Simulation summary

Cr<sub>2</sub>Se<sub>4</sub>Zn (Fd-3m); GGA-PBEsol; V/N 20.2 A^3/atom
MnCoPdNi (Pmmm); PBE+D2; DOS within ~0.2 eV of E<sub>F</sub> 1.043 states/eV per atom; mean magnitude of the group velocity on the Fermi surface 2.865 10⁵ m/s; DOS spin polarization near E<sub>F</sub> -43.30 %; maximum site-projected spin moment 3.378 Bohr magnetons
ordered Si<sub>0.5</sub>Ge<sub>0.5</sub> (I-4m2); PET-MAD-S 1.6 (machine-learned potential); c<sub>44</sub> 58.80 GPa; Poisson's ratio (Hill) 0.243; Vickers hardness (empirical model) 7.174 GPa; v<sub>L</sub> (polycrystal) 5.991 km/s; transverse sound velocity v<sub>t</sub> of the polycrystalline aggregate 3.489 km/s; elastic Debye temperature θ<sub>D</sub> 414.9 K
SnSi7C8 (P3m1), +1.6% biaxial strain in the (0001) plane, other dimensions held; r²SCAN; strain energy 9.547 meV per atom; mean biaxial stress (tension positive) 8.512 GPa
cubic calcium titanate (Pm-3m); GGA-PBEsol; calculated minimum direct band gap 2.308 eV; vs observed: CaTiO3 (orthorhombic perovskite, Pnma): smallest direct gap 3.5 eV (Gamma-Gamma, approximate)
Mg<sub>4</sub>O<sub>8</sub>SnZr (P2/m); r²SCAN; formation energy -2.88 eV atom⁻¹
GaInAsSb (P3m1); GGA-PBEsol; formation energy -0.15 eV atom⁻¹
SnZn3O4 (P3m1); GGA-PBEsol; formation energy -1.32 eV atom⁻¹
Bi<sub>2</sub>GeSe<sub>2</sub>Te<sub>2</sub>, nanosheet; GGA-PBEsol (remark: doubtful); CBM depth below vacuum 5.40 eV
β′-AgZn (Pm-3m); WC; V/N 15.2 A^3/atom; vs observed: volume 15.72 Å³/atom (diffraction)
tetragonal tin monoxide; PBE+D3(BJ); a-axis length 3.838 Å; lattice constant c 4.760 Å; ρ 6.383 g cm⁻³; average nearest-neighbour interatomic distance 2.241 Å; shortest Sn–X distance (X in the first shell) 2.241 Å; longest Sn–X distance (X = first-shell neighbor) 2.241 Å; vs observed: a = 3.793 Å (litharge type (B10)), density 6.446 g/cm³ (tetragonal)
GeO<sub>7</sub>Sc<sub>2</sub>Si (Cm); GGA-PBE; VRH shear modulus G 59.64 GPa; aggregate Young's modulus Y (VRH) 157.2 GPa; Poisson's ratio (Hill) 0.318; v<sub>L</sub> (polycrystal) 7.761 km/s; transverse sound velocity v<sub>t</sub> of the polycrystalline aggregate 4.011 km/s
HgZnGa4S8 (C2); PET-OMAD-S (machine-learned potential); lowest optical phonon frequency at Γ (imaginary shown as negative) 47.75 cm⁻¹
Na2LiCo3O6 (C2/m), +3% biaxial strain in the (001) plane; GGA-PBE; V/N 9.6 A^3/atom
rutile tin dioxide (P4<sub>2</sub>/mnm); GGA-PBE; VRH shear modulus G 84.04 GPa; aggregate Young's modulus Y (VRH) 216.7 GPa; c<sub>11</sub> 208.9 GPa; c<sub>12</sub> 139.7 GPa; c<sub>13</sub> 127.1 GPa; vs observed: shear modulus 101.67 GPa (rutile, 298 K, Hill average from single-crystal constants, ultrasonic pulse), Young's modulus 233 GPa, C11 261.7 GPa (cassiterite (rutile structure), 298 K), C12 177.2 GPa (single crystal), C13 155.5 GPa (cassiterite (rutile structure), 298 K)
Ga<sub>2</sub>Y (P6/mmm), uniaxial [0001] strain of +3%, laterally clamped; LAK; DOS within ~0.2 eV of E<sub>F</sub> 0.366 states/eV per atom; mean magnitude of the group velocity on the Fermi surface 6.940 10⁵ m/s; strain energy 4.659 meV per atom; axial stress under uniaxial loading (tensile positive) 3.284 GPa
ordered Hf<sub>0.5</sub>Zr<sub>0.5</sub> (P-6m2), (0001) plane strained biaxially by -4.5%, remaining dimensions unchanged; r²SCAN; lowest optical phonon frequency at Γ (imaginary shown as negative) 83.33 cm⁻¹
ordered SnSe<sub>1.5</sub>S<sub>0.5</sub>, nanosheet; GGA-PBE; formation energy -0.35 eV atom⁻¹
L10 FeNi (P4/mmm), +0.75% strain applied along the [001] axis; EAM (force field); V/N 10.3 A^3/atom; vs observed: unstrained FeNi (P4/mmm): volume 11.49 Å³/atom (diffraction)
InO<sub>3</sub>P (R3m), +1.5% strain applied along the [11-20] axis; optB88-vdW; calculated minimum direct band gap 1.046 eV
CrInO<sub>3</sub> (R3c), (10-10) in-plane biaxial strain of +2%; GGA-PBEsol; net magnetization 0.60 μB/atom
Hf<sub>2</sub>O<sub>9</sub>Sr<sub>3</sub>Zr (P4/mmm), (001) in-plane biaxial strain of +3%; r²SCAN; V/N 14.7 A^3/atom
CoPdPt2Ni4 (Pmmm); LDA; DOS within ~0.2 eV of E<sub>F</sub> 1.485 states/eV per atom; DOS spin polarization near E<sub>F</sub> -45.09 %; maximum site-projected spin moment 1.677 Bohr magnetons
InNiSn<sub>2</sub> (P-6m2); r²SCAN+rVV10 (remark: doubtful: it includes the strain energy of another functional's geometry); formation energy -0.05 eV atom⁻¹